beta-HfNi3 (P63/mmc): calculated and measured properties

Formation energy: calculated: r2SCAN -0.5 eV/atom | expt.: -200 kJ/mol, or -0.52 eV per atom (formation enthalpy)